Simulation summary

| compound | space group | case | method | remark | result | experimental value |
|---|---|---|---|---|---|---|
| Mn<sub>3</sub>Pt | #221 | - | GGA-PBEsol | not the ground state | DOS within ~0.2 eV of E<sub>F</sub> 1.206 states/eV per atom; average electron speed at the Fermi level 3.488 10⁵ m/s; spin polarisation near the Fermi level 15.64 %; G<sub>H</sub> 194.0 GPa; VRH Young's modulus 476.8 GPa; C<sub>11</sub> 471.4 GPa | - |
| BiCl3 | P-31m | - | HSE06@PBE | - | computed electronic band gap 3.90 eV | - |
| GeSi<sub>3</sub>C<sub>4</sub> | #160 | at p = 15 GPa | MACE-MPA-0 (machine-learned potential) | - | volume 10.2 Å³ per atom | - |
| MgZn2O3 | Cm | +2% biaxial strain in the (001) plane, other dimensions held | GGA-PBE | - | computed electronic band gap 1.32 eV | MgZn2O3 (alloy, P63mc): band gap = 3.99 eV (film, optical transmission) |
| Sn<sub>5</sub>SiGe<sub>6</sub> | #156 | (11-20) in-plane biaxial strain of -1% | GFN1-xTB (tight binding) | - | strain energy E<sub>s</sub> 1.252 meV atom⁻¹; mean in-plane stress σ<sub>∥</sub> (positive = tensile) -0.822 GPa | - |
| In<sub>3</sub>As<sub>2</sub>Sb | #119 | - | PET-MAD-S 1.6 (machine-learned potential) | - | K<sub>0</sub> 51 GPa | - |
| strontium disilicide (SrSi<sub>2</sub>) | #213 | - | PBE0 | - | E − E(P4332) 0.00 meV atom⁻¹ | - |
| HCdSCl | #186 | - | GGA-PBE | - | lowest q = 0 optical phonon frequency ν<sub>opt</sub> (minus sign if imaginary) 10.02 cm⁻¹; mean electronic dielectric constant ε<sub>∞</sub> 3.746; isotropically averaged refractive index n(λ → ∞) 1.935; n<sub>e</sub> − n<sub>o</sub> -0.266 | - |
| iron digermanide (FeGe<sub>2</sub>) | #69 | at p = 20 GPa | GGA-PBEsol | - | largest Fe–ligand distance in the first coordination shell 2.431 Å; dilatation ΔV/V -9.776 % | - |
| InBi | P63/mmc | - | GGA-PBEsol | - | DOS within ~0.2 eV of E<sub>F</sub> 0.586 states/eV per atom; E − E(P4/nmm) 85.77 meV atom⁻¹ | - |
| Sn<sub>4</sub>S<sub>5</sub>Se<sub>3</sub> | #160 | - | GLLB-SC | - | electron band mass 0.35 m_e | - |
| α-Ti | P63/mmc | - | GGA-PBEsol | - | resistivity–mean free path product in the basal plane 12.36 10⁻¹⁶ Ω m²; ρλ figure of merit for c-axis transport 9.832 10⁻¹⁶ Ω m² | - |
| MoWS<sub>4</sub> | - | two-dimensional structure, uniaxially strained in-plane by +4.5%, normal to a shortest lattice vector, remaining dimensions unchanged | HSEsol | - | ionisation energy 6.19 eV | - |
| Sr2ZrPbO6 | Fm-3m | - | r²SCAN | - | electron band mass 0.38 m_e | - |
| Cd<sub>5</sub>S<sub>3</sub>Se<sub>2</sub> | #160 | (0001) in-plane biaxial strain of +2% | PET-OMAD-S+D3(BJ) (machine-learned potential) | - | volume 25.8 Å³ per atom | - |
| MgGe<sub>2</sub>SnO<sub>5</sub> | #156 | - | optB88-vdW | - | E<sub>form</sub> -1.54 eV/atom | - |
| Pd<sub>3</sub>NiSi<sub>8</sub> | #47 | - | LDA (VWN) | - | DOS within ~0.4 eV of E<sub>F</sub> 0.326 states/eV per atom | - |
| Mg<sub>3</sub>ZnO<sub>4</sub> | #160 | (0001) in-plane biaxial strain of +1% | rigid-ion Morse (force field) | - | volume 9.6 Å³ per atom | - |
| rutile VO2 | P42/mnm | - | HSEsol | - | magnetic moment 0.33 μB per atom | - |
| indium(II) sulfide (InS) | #194 | - | HSE03 | - | computed electronic band gap 0.00 eV | InS (β, orthorhombic, Pnnm): band gap = 2.07 eV (indirect) |
| TaNb<sub>2</sub>VO<sub>10</sub> | #6 | uniaxial [010] strain of +2.4%, laterally clamped | HSE | - | computed electronic band gap 2.73 eV | - |
| Eu<sub>2</sub>Cd<sub>2</sub>As<sub>3</sub> | #12 | - | PBE+U | - | computed gap between occupied and unoccupied bands at the sampled k-points (may overestimate the band gap, reported as 0 below 0.1 eV) 0.00 eV | - |
| TiSi<sub>5</sub>C<sub>6</sub> | #156 | - | HSE03 | - | computed smallest direct gap 2.101 eV | - |
| PbAlS<sub>2</sub>F | #123 | under +6.75% shear between [001] and [100] | PBE+D3 | - | strain energy E<sub>s</sub> 13.77 meV atom⁻¹; τ 3.689 GPa | - |
| ScIn3Al2N6 | Cm | - | PET-OMAD-S (machine-learned potential) | - | K<sub>0</sub> 151 GPa | - |
| rutile nickel difluoride | - | (001) in-plane biaxial strain of -0.8% | MACE-MPA-0 (machine-learned potential) | without LO-TO splitting | ω<sub>max</sub>(Γ) 477 cm⁻¹ | - |
| GaInNSb | #160 | - | rVV10 | doubtful | average electron speed at the Fermi level 8.797 10⁵ m/s | - |
| HfSnS2Se2 | - | sheet, +2% uniaxial strain in its plane, at right angles to a shortest lattice vector | PET-OMAD-S (machine-learned potential) | - | strain energy E<sub>s</sub> 2.667 meV atom⁻¹; uniaxial membrane stress (negative in compression) 1.047 N/m | - |
| GeMoCSn | #25 | - | GGA-PBEsol | - | E<sub>form</sub> 0.65 eV/atom | - |
| tetragonal perovskite strontium hafnium oxide | - | - | PBEsol+U | - | volume 13.4 Å³ per atom | - |
| gold (Au) | #229 | - | SevenNet-0 (machine-learned potential) | - | volume 18.3 Å³ per atom | Au (Fm-3m): volume = 16.96 Å³/atom (diffraction) |
| MoVSe<sub>4</sub> | #187 | - | LDA | - | magnetic moment 0.12 μB per atom | - |